{"formula": "InAlNSb (11-20)", "sg": "P3m1", "case": "3.9 Å film", "xc": "PBEsol", "mean distance to the nearest neighbour [Å]": 2.068, "distance between the film's outermost nuclei [Å]": 3.297, "shortest distance between two atoms [Å]": 1.786}
{"formula": "GeSi7", "sg": "C2/m", "case": "neutral Va_Si (site 2 of 5), 32-atom cell", "xc": "PBE", "mean outward shift of the defect site's first shell of neighbours [Å]": -0.279, "largest shift of a host atom [Å]": 0.426}
{"formula": "ZrTiN", "sg": "Cmmm", "xc": "SevenNet-l3i5 (machine-learned potential)", "bulk modulus [GPa]": 185}
{"formula": "tetragonal SiS2 (110)", "case": "9.5 Å film", "xc": "PBE+D3", "theoretical smallest direct gap [eV]": 2.439}
{"formula": "IrNiSi2", "sg": "Pmc2_1", "xc": "MACE-MPA-0 (machine-learned potential)", "remark": "without LO-TO splitting", "highest zone-center phonon [cm⁻¹]": 403}
{"formula": "Ti3C2Ge", "sg": "P6_3/mmc", "case": "B_C, 25% B", "xc": "LDA", "remark": "doubtful: the average over energy may be far from the value at the Fermi level itself, and can even change the other way", "density of states within about 0.4 eV of the Fermi level [states/eV per atom]": 0.372}
{"formula": "ZrWC2", "sg": "P-6m2", "xc": "PBEsol", "density of states within about 0.2 eV of the Fermi level [states/eV per atom]": 0.643, "mean Fermi velocity [10⁵ m/s]": 3.107}
{"formula": "WMoTe4", "sg": "Cm", "xc": "r²SCAN+D3(BJ)", "volume [Å³ per atom]": 26}
{"formula": "MgZnO2", "sg": "R-3m", "case": "(10-10) surface, 4.4 Å film", "xc": "HSE06@PBE", "theoretical band gap [eV]": 2.5, "measured": "Mg0.5Zn0.5O (alloy): band gap = 4.5 eV (film, metastable solid solution)"}
{"formula": "GaAl2PAs2 (11-20)", "sg": "P3m1", "case": "5.9 Å film", "xc": "SCAN", "remark": "doubtful: it includes the strain energy of another functional's geometry", "surface energy [J/m²]": 0.9}
{"formula": "Na3PS4 (001)", "sg": "I-43m", "case": "17.3 Å film", "xc": "HSE06@PBE", "ionization energy [eV]": 6.4}
{"formula": "WMoB4", "sg": "R3m", "case": "C substituting for B (site 3 of 4), 6.25% C", "xc": "PBE", "density of states within about 0.4 eV of the Fermi level [states/eV per atom]": 0.302}
{"formula": "In2Al2SSe3", "sg": "P3m1", "xc": "B3LYP", "theoretical band gap [eV]": 2.2}
{"formula": "Cs2O", "sg": "R-3m", "xc": "PBE", "volume [Å³ per atom]": 39, "measured": "volume = 33.10 Å³/atom (diffraction)"}
{"formula": "MgCdHgTe3 (010)", "sg": "Imm2", "case": "9.2 Å film", "xc": "PBEsol", "electron affinity [eV]": 4.0}
{"formula": "KLaZrTiO6", "sg": "I-4", "xc": "PBEsol", "remark": "doubtful", "electron effective mass [electron masses]": 1.46}
{"formula": "Al3PAs2", "sg": "Cm", "xc": "LDA", "theoretical band gap [eV]": 1.5}
{"formula": "YRh2Ge2 (100)", "sg": "I4/mmm", "case": "6.1 Å film", "xc": "r2SCAN", "work function [eV]": 4.2}
{"formula": "Ge2CO2", "sg": "I-4m2", "case": "neutral Va_O, under -0.5% of biaxial strain in the (001) plane (on the ordered crystal's own axes), 25-atom cell", "xc": "HSE06", "theoretical widest gap near the Fermi level [eV]": 2.172, "theoretical gap between filled and empty levels [eV]": 2.172}
{"formula": "ZrTiSi4 (010)", "sg": "Amm2", "case": "7.2 Å film", "xc": "PBEsol", "work function [eV]": 4.4}
{"formula": "Ti2ZrCN2", "sg": "I4mm", "case": "B_N (next to 2 Ti and 4 Zr), 1 in 10", "xc": "PBEsol", "substitution energy [eV]": 3.6}
{"formula": "TaVN2", "sg": "P-6", "xc": "PET-MAD-S 1.6 (machine-learned potential)", "elastic constant C44 [GPa]": 189.3, "Poisson's ratio (Hill average)": 0.241}
{"formula": "TaMoS2Se2", "sg": "P-6m2", "case": "neutral Va_Se, 24-atom cell, from the pure elements", "xc": "rev-vdW-DF2", "formation energy [eV]": 3.0}
{"formula": "MoSeTe", "sg": "P-3m1", "case": "sheet, 1 layer", "xc": "LDA", "remark": "doubtful", "electron effective mass [electron masses]": 0.58}